Calculated properties

[DFT-HSE06] rhombohedral Cd4 O5 Zn1 (R3m): calculated least direct gap = 1.08 eV [measured: Cd0.8Zn0.2O (alloy, Fm-3m): optical gap = 2.52 eV (film, Optical gap)]
[DFT-r2SCAN] cubic H6 Mn1 Sc2 (Fm-3m): shear modulus = 53 GPa, Young's modulus = 137 GPa
[DFT-r2SCAN] monoclinic Mo1 Pd7 (C2/m), spin-orbit: if heavy: logarithmic mean energy of the phonons that couple = 15.9 meV, product of λ and the phonons' mean square energy in r2SCAN, with any correction for spin-orbit coupling = 76 meV²
[perturbation theory (r2SCAN)] monoclinic Ag1 Al1 Cd1 Te3 (Cm): electronic permittivity, as AMSET was given it = 7.7
[Boltzmann equation in r2SCAN+rVV10, with Rb's mass set to 23] orthorhombic P2 Rb2 Si1 (Ibam), temperature: 300, mass of: Rb, mass: 23.0: share of the lattice thermal conductivity that is tunnelling between modes at 300 K by the Boltzmann equation in r2SCAN, with one element's mass changed = 5.41 %, share of the heat-carrying phonons' scattering that is by four-phonon collisions at 300 K by the Boltzmann equation in r2SCAN, with one element's mass changed = 10.4 %, free path beyond which half of the heat is carried at 300 K by the Boltzmann equation in r2SCAN, with one element's mass changed = 19.7 nm, lattice thermal conductivity along a at 300 K by the Boltzmann equation in r2SCAN, with one element's mass changed = 1.80 W/(m K), lattice thermal conductivity along b at 300 K by the Boltzmann equation in r2SCAN, with one element's mass changed = 1.37 W/(m K), lattice thermal conductivity along c at 300 K by the Boltzmann equation in r2SCAN, with one element's mass changed = 5.83 W/(m K)
[DFT-r2SCAN] orthorhombic Ba1 Ge6 N8 (Imm2), nonmagnetic calculation: volume = 13.8 Å³ per atom
[DFT-r2SCAN] rhombohedral B2 Ba1 O7 Sb2 (R32): bulk modulus = 83 GPa
[r2SCAN, from the optical spectrum] tetragonal Al3 Fe4 Si1 (P4/mmm): plasma energy of the free electrons = 2.87 eV
[Boltzmann equation in the hybrid HSE06] trigonal F6 Mg1 Ni2 (P-31m), temperature: 300 (remark: without scattering by spins): mean lattice thermal conductivity at 300 K by the Boltzmann equation in HSE06 = 9.40 W/(m K), lattice thermal conductivity in its worst direction at 300 K by the Boltzmann equation in HSE06 = 7.92 W/(m K), ratio of the best direction's lattice thermal conductivity to the worst's at 300 K by the Boltzmann equation in HSE06 = 1.28
[r2SCANh] triclinic Bi1 O4 Zr1 (P-1): energy of formation = -2.37 eV per atom
[DFT-r2SCAN] tetragonal In3 Ti4 Zn1 (P4/mmm): bulk modulus = 100 GPa
[DFT-HSE06] orthorhombic Ca1 Nb3 O6 (Immm): energy of formation = -2.73 eV per atom